Calculated properties

ordered Mg0.5Zn0.5O in Cm, #8, +2.4% uniaxial strain along [010], other dimensions held by r²SCAN → calculated smallest direct gap 2.348 eV [observed: Mg0.5Zn0.5O (alloy, P63mc): band gap = 4.5 eV (film)]